{"compound": "RuGe2", "space_group": "P4/mmm", "method": "DFT-r2SCAN", "density [g/cm³]": 8.464, "mean distance to the nearest neighbour [Å]": 2.505, "lattice constant a [Å]": 2.968, "lattice constant c [Å]": 5.486, "mean distance from the Ge site to its 5 nearest neighbours [Å]": 2.562}
{"compound": "ordered Hf0.5Ti0.5Te2", "space_group": "P2/m", "method": "r2SCAN+D3(BJ)", "density [g/cm³]": 7.077, "mean distance to the nearest neighbour [Å]": 2.800, "lattice constant a [Å]": 6.628, "lattice constant b [Å]": 3.881, "lattice constant c [Å]": 6.720, "β of the conventional cell [°]": 90.03, "experimental value": "c = 6.578 Å (X-ray diffraction, on the paper's own axes)"}